Compound; Space group; System; Functional; Result; expt.
LaFe4P12; Im-3; -; r2SCAN meta-GGA; bulk modulus 164 GPa; bulk modulus 150 GPa (powder, high-pressure synchrotron XRD)
(OF2)(PF5); P-1; -; r2SCAN+rVV10; "density 2.56 g/cm³; energy above competing phases 32 meV/atom; cohesive energy 3.29 eV/atom"; -
Ti2Nb2CN3; R-3m; spin-orbit: if heavy; linear response in r2SCAN; electron-phonon coupling λ 0.96; -
TlCuCd2Sb2Se2S4; Pmn21; -; r2SCAN meta-GGA; volume 30.4 Å³/atom; -
Tl2Ba2Bi2Mg11F34; P-1; -; r2SCAN meta-GGA; bulk modulus 60 GPa; -
ScTi3B6C; R3m; (01-15)-oriented surface; r2SCAN meta-GGA; surface energy 3.25 J/m2; -
Mg2Si5O12; Pmma; -; r2SCAN meta-GGA; volume 14.6 Å³/atom; -
Mn2FeO3; Cmcm; -; r2SCAN+U; "largest atomic moment 4.10 μB; magnetisation 0.00 T; lead of parallel spins over the best other order -83 meV per magnetic atom"; -
Pb2Re2O9; P-1; -; r2SCAN meta-GGA; "density 6.36 g/cm³; energy above competing phases 10 meV/atom; cohesive energy 5.22 eV/atom"; -
Ta3W4B2; Cmmm; (110)-oriented surface; r2SCAN meta-GGA; surface energy 4.03 J/m2; -
InSb2S4Cl; C2/m; -; r2SCAN+rVV10; formation energy -0.62 eV/atom; -
NiGeS; P213; temperature: 300; r2SCAN+rVV10; "lattice thermal conductivity in its best direction at 300 K by the Boltzmann equation in r2SCAN 18.76 W/(m K); mean lattice thermal conductivity with one isotope of each element at 300 K by the Boltzmann equation in r2SCAN 20.20 W/(m K); share of the heat-carrying phonons' scattering that is by four-phonon collisions at 300 K by the Boltzmann equation in r2SCAN 3.0 %; free path beyond which half of the heat is carried at 300 K by the Boltzmann equation in r2SCAN 111.6 nm; lattice thermal conductivity along a at 300 K by the Boltzmann equation in r2SCAN 18.76 W/(m K); lattice thermal conductivity along b at 300 K by the Boltzmann equation in r2SCAN 18.76 W/(m K)"; -
Sr3Fe3NbSi2O14; P321; -; r2SCAN+U; "shear modulus 36 GPa; Young's modulus 96 GPa"; -
Ti3O; R-3c; -; r2SCAN, from the Fermi surface; mean plasma frequency 2.00 eV; -
NbOI2; C2; -; r2SCAN+rVV10; "density 5.55 g/cm³; energy above competing phases -34 meV/atom; cohesive energy 4.60 eV/atom"; -
PtTe2; R-3m; -; r2SCAN meta-GGA; "ratio of the second-greatest to the greatest of the three principal plasma energies 1; share of sunlight that a flat surface absorbs 52 %; transmittance of daylight through a film 10 nm thick 21 %; plasmonic quality −ε1/ε2 at 633 nm 0.00; reflectance at 633 nm 48 %; contrast of the reflectance between polarisations at 633 nm 13 points"; -